First-principles data

Within PBEsol, a two-dimensional structure of GaSBr (fixed CrSBr cell) is found to have an ionization energy of 5.8 eV. R-phase BiFeO3 was studied in PBEsol, where its cell parameter a equals 5.544 Å, its cell length c equals 13.66 Å, its mass density equals 8.573 g cm⁻³ and its mean NN distance equals 2.011 Å. As measured, it has a = 5.571, c = 13.858 Å (rhombohedrally distorted perovskite, single crystal, hexagonal setting, single-crystal diffraction) and a density of 8.37 g/cm³. BaMn2Sb2 (I4/mmm, tetragonal) (fixed BaMn2As2 cell) was studied in PBEsol, where its density of electronic states g(E) within roughly 0.2 eV on either side of the Fermi level equals 0.438 states/eV per atom and its maximum local spin moment equals 2.950 μB. As measured, unstrained BaMn2Sb2 (tetragonal ThCr2Si2-type, I4/mmm) has an ordered moment of 3.83 μB (single crystal, for Mn, 6 K, single-crystal neutron diffraction). Fe4Co2PtNi (Amm2, orthorhombic) (-3.6% [100] uniaxial strain) was studied in LAK, where its density of electronic states g(E) within roughly 0.2 eV on either side of the Fermi level equals 0.648 states/eV per atom, its spin polarisation in the vicinity of the Fermi level equals -61.34 % and its maximum local spin moment equals 3.041 μB. Within r2SCAN, wurtzite CdSe (starting from the wurtzite structure) is found to have a calculated Eg of 1.1 eV. As measured, it has a band gap of 1.7 eV (bulk). Within HSE06@PBE, CaGa2GeO6 (R-3, rhombohedral) (pressure: 3 GPa) is found to have a calculated Eg of 5.5 eV. delta-CsPbI3 (Pnma) was studied in PBE0@PBE (remark: doubtful: the k-mesh, or the interpolation on it, may be too coarse), where its calculated Eg equals 3.9 eV. GaB2N3 (Imm2, orthorhombic) (-0.8% biaxial strain parallel to (001)) was studied in PBEsol (remark: without LO-TO splitting), where its top zone-centre optical mode equals 965 cm⁻¹.